{"formula": "rhombohedral CoCu3Al2", "sg": "R-3m", "case": "Pt at the Cu position (8-fold site), 16.7% Pt-doped", "xc": "GGA-PBEsol", "density of states within about 0.4 eV of the Fermi level [states/eV per atom]": 0.733, "spin polarisation near the Fermi level [%]": -23.76, "largest spin moment on one atom [μB]": 0.581}
{"formula": "monoclinic Ga5P2N2As", "sg": "Cm", "xc": "PBE+D3(BJ)", "remark": "doubtful: it includes the strain energy of another functional's geometry", "formation energy [eV per atom]": -0.29}
{"formula": "LiMnAs", "sg": "P4/nmm", "case": "(100) surface, 9.6 Å film", "xc": "GGA-PBEsol", "remark": "not the ground state", "surface energy [J/m²]": 0.87}
{"formula": "Rh2CdPb3", "sg": "Fmm2", "xc": "GGA-PBE", "lowest optical phonon at the zone centre (negative if imaginary) [cm⁻¹]": 63.49}
{"formula": "tetragonal Lu2CdS4", "sg": "I4_1/amd", "case": "In at the Lu position, sublattice concentration 1/8", "xc": "HSE06@PBE", "calculated widest gap near the Fermi level [eV]": 2.303, "calculated gap between filled and empty levels [eV]": 2.303, "expt.": "undoped Lu2CdS4 (Fd-3m): band gap = 2.5 eV (powder, 300 K, optical)"}
{"formula": "InTe", "sg": "R3m", "xc": "PBE+D3(BJ)", "volume [Å³ per atom]": 35.2, "expt.": "InTe (Fm-3m): volume = 29.22 Å³/atom (diffraction)"}
{"formula": "orthorhombic Cd10Se8TeS", "sg": "C222", "xc": "r²SCAN", "remark": "doubtful: it includes the strain energy of another functional's geometry", "formation energy [eV per atom]": -0.73}
{"formula": "Cu3Au-type Mg3In", "case": "neutral In self-interstitial, 32 atoms per supercell", "xc": "GGA-PBEsol", "density of states within about 0.4 eV of the Fermi level [states/eV per atom]": 0.382}
{"formula": "elpasolite Cs2NaInCl6", "case": "(110) slab, slab thickness = 7.4 Å", "xc": "GGA-PBEsol", "calculated smallest direct gap [eV]": 3.265, "expt.": "bulk Cs2NaInCl6 (Fm-3m): optical gap = 4.9 eV (powder, UV-vis absorption)"}
{"formula": "rhombohedral Nb2WMo2", "sg": "R-3m", "case": "(0001) slab, slab thickness = 13.8 Å", "xc": "GGA-PBE", "work function [eV]": 3.97}
{"formula": "rhombohedral NaLiNb2O6", "sg": "R3", "case": "neutral Na-site vacancy, 40 atoms per supercell", "xc": "GGA-PBE", "mean outward shift of the defect site's first shell of neighbours [Å]": 0.064, "largest shift of a host atom [Å]": 0.088}
{"formula": "cubic Al4P3N", "sg": "P-43m", "xc": "GGA-PBEsol", "mean electron effective mass [electron masses]": 0.22}